Simulation summary

When spinel zinc thioaluminate is calculated with PET-OMat-S+D3(BJ) (machine-learned potential), the κ_l,avg (300 K) is 13.08 W/mK and the Tr(κ_L)/3 at 300 K with zero isotopic mass variance is 13.32 W/mK.

When AlGa2N3 in P3m1 ((0001) biaxial strain, ε = -1%) is calculated with PET-OMAD-S (machine-learned potential), the κ_l,avg (300 K) is 131.8 W/mK, the lattice thermal conductivity κ_⊥ (normal to c) at 300 K is 147.6 W/mK, the κ_L along the c axis at 300 K is 100.1 W/mK and the Tr(κ_L)/3 at 300 K with zero isotopic mass variance is 146.3 W/mK.

We ran GGA-PBEsol on Hf2N2S in P-3m1 (at a pressure of 12 GPa) (remark: doubtful) and found that its κ_l,avg (300 K) is 21.97 W/mK, its lattice thermal conductivity κ_⊥ (normal to c) at 300 K is 24.60 W/mK and its Tr(κ_L)/3 at 300 K with zero isotopic mass variance is 22.33 W/mK.

We ran PET-OMAD-S (machine-learned potential) on zinc-blende boron phosphide in F-43m and found that its κ_l,avg (300 K) is 448.6 W/mK and its Tr(κ_L)/3 at 300 K with zero isotopic mass variance is 497.2 W/mK. In experiments on it, the thermal conductivity is 490 W/(m K) (295 K, time-domain thermoreflectance).